Calculated properties

## Ba8Mn8O21 (barium manganese oxide) (space group Pm, monoclinic)
HSE06 hybrid DFT results
theoretical minimum vertical gap between the valence and conduction bands: 2.54 eV

## Sb2Si3O9 (space group P6_3/m, hexagonal)
HSE06 hybrid DFT results
theoretical minimum vertical gap between the valence and conduction bands: 5.76 eV

## In3AlP4 (indium aluminum phosphide) (space group I-42m, tetragonal)
HSE06 hybrid DFT results
theoretical minimum vertical gap between the valence and conduction bands: 2.05 eV
theoretical energy gap including spin-orbit interaction: 2.01 eV
experiment: In3AlP4 (alloy, P63mc): band gap = 2.05 eV (nanostructure, 300 K, cathodoluminescence)

## ZrAg2TeO6 (space group R-3, rhombohedral)
HSE06 hybrid DFT results
theoretical minimum vertical gap between the valence and conduction bands: 3.58 eV

## Rb2NaAlO3 (space group C2/m)
HSE06 hybrid DFT results
theoretical minimum vertical gap between the valence and conduction bands: 4.38 eV

## Rb3(CO3)F (space group R-3c)
HSE06 hybrid DFT results
theoretical minimum vertical gap between the valence and conduction bands: 5.39 eV

## KIF4 (space group I4/mcm, tetragonal)
HSE06 hybrid DFT results
theoretical minimum vertical gap between the valence and conduction bands: 4.51 eV

## CuRuO4 (copper ruthenium oxide) (space group Cmmm, orthorhombic)
HSE06 hybrid DFT results
theoretical minimum vertical gap between the valence and conduction bands: 1.47 eV
volumetric mass density: 6.13 g/cm^3
energy relative to the most stable decomposition products: 175 meV atom⁻¹

## Sn4TeS3 (space group Pm, monoclinic)
HSE06 hybrid DFT results
theoretical minimum vertical gap between the valence and conduction bands: 1.11 eV
theoretical energy gap including spin-orbit interaction: 0.70 eV

## BaO3 (barium oxide) (space group Aea2, orthorhombic)
r²SCANh results
theoretical minimum vertical gap between the valence and conduction bands: 4.06 eV
theoretical energy gap including spin-orbit interaction: 4.06 eV
volumetric mass density: 4.61 g/cm^3
energy relative to the most stable decomposition products: 116 meV atom⁻¹

## LiSb3O4Cl2 (space group Amm2, orthorhombic)
r²SCANh results
theoretical minimum vertical gap between the valence and conduction bands: 3.60 eV
volumetric mass density: 5.14 g/cm^3
energy relative to the most stable decomposition products: 33 meV atom⁻¹

## Ca3FeRhO6 (calcium iron rhodium oxide) (space group R-3c, rhombohedral)
HSE06 hybrid DFT results
theoretical minimum vertical gap between the valence and conduction bands: 2.81 eV

## NaCdAs (space group P4/nmm)
HSE06 hybrid DFT results
theoretical minimum vertical gap between the valence and conduction bands: 0.47 eV

## MgCdZn2S4 (magnesium cadmium zinc sulfide) (space group I-42m, tetragonal)
HSE06 hybrid DFT results
theoretical minimum vertical gap between the valence and conduction bands: 3.21 eV

## Al2CO (space group R-3m, rhombohedral)
HSE06 hybrid DFT results
theoretical minimum vertical gap between the valence and conduction bands: 1.76 eV

## Ag2SnF7 (space group C2/c)
HSE06 hybrid DFT results
theoretical minimum vertical gap between the valence and conduction bands: 2.33 eV